We ran r²SCAN+rVV10 on YAlSiTe (P3m1) and found that its V/N is 26 Å³/atom.

When LuScVFe3 (R3m) is calculated with r²SCAN, the V/N is 16 Å³/atom.

When YAgTa2Te6 (P-1, #2) is calculated with r²SCAN+rVV10, the V/N is 28 Å³/atom.

When Mg7Mo2O10 (C2/m) is calculated with r²SCAN+U, the V/N is 10 Å³/atom.

When Mn4HTe2Br3 (P2221, #17) is calculated with r²SCAN+rVV10, the V/N is 26 Å³/atom.

We ran PBEsol on thorium(IV) carbide (ThC) (P-3m1, #164) and found that its V/N is 18 Å³/atom. Experiment gives ThC (Fm-3m) a volume of 24.46 Å³/atom (diffraction).

When Fe2TeI3 (P3m1, #156) is calculated with HSE06, the V/N is 37 Å³/atom.

We ran r²SCAN on Be6P3N (P1) and found that its V/N is 13 Å³/atom.